{"formula": "Cd3IBr5", "sg": "Pmn21", "xc": "HSE06 with spin-orbit coupling", "E_g (HSE06+SOC) [eV]": 2.53, "valence-band-edge spin splitting calculated with HSE06 [meV]": 98, "HSE06 Rashba coefficient α_R at the VBM [eV Å]": 1.12, "proportion of spin along one axis at the top of the valence band (HSE06 functional) [%]": 100, "overall proportion of VBM spin polarization along one axis from HSE06 [%]": 100, "HSE06 spin-splitting energy ΔE at the CBM [meV]": 1}
{"formula": "orthorhombic LiLaSnSe4", "sg": "Ama2", "xc": "HSE06 with spin-orbit coupling", "E_g (HSE06+SOC) [eV]": 2.48, "valence-band-edge spin splitting calculated with HSE06 [meV]": 7, "HSE06 Rashba coefficient α_R at the VBM [eV Å]": 0.13, "proportion of spin along one axis at the top of the valence band (HSE06 functional) [%]": 72, "overall proportion of VBM spin polarization along one axis from HSE06 [%]": 72, "HSE06 spin-splitting energy ΔE at the CBM [meV]": 1}
{"formula": "orthorhombic SrZnAsP", "sg": "Imm2", "xc": "HSE06 with spin-orbit coupling", "E_g (HSE06+SOC) [eV]": 0.30, "valence-band-edge spin splitting calculated with HSE06 [meV]": 0.000, "HSE06 spin-splitting energy ΔE at the CBM [meV]": 139, "valence-band-edge valley splitting calculated with HSE06 [meV]": 0.000, "E_g^dir − E_g (HSE06+SOC) [eV]": 0.16}
{"formula": "BiInSe3", "sg": "R3m", "xc": "HSE06 with spin-orbit coupling", "E_g (HSE06+SOC) [eV]": 0.79, "valence-band-edge spin splitting calculated with HSE06 [meV]": 135, "HSE06 spin-splitting energy ΔE at the CBM [meV]": 98, "HSE06 conduction-band-edge Rashba constant [eV Å]": 1.46, "fraction of the CBM spin texture along a single axis (HSE06) [%]": 50, "overall single-axis fraction of the CBM spin texture (HSE06) [%]": 50, "expt.": "BiInSe3 (alloy, R-3m): band gap = 0.85 eV (film, optical)"}
{"formula": "alpha-hafnium nitride iodide", "xc": "HSE06 with spin-orbit coupling", "E_g (HSE06+SOC) [eV]": 2.52, "valence-band-edge spin splitting calculated with HSE06 [meV]": 0.000, "HSE06 Rashba coefficient α_R at the VBM [eV Å]": 0.00, "HSE06 spin-splitting energy ΔE at the CBM [meV]": 0.000, "HSE06 conduction-band-edge Rashba constant [eV Å]": 0.00, "valence-band-edge valley splitting calculated with HSE06 [meV]": 0.000}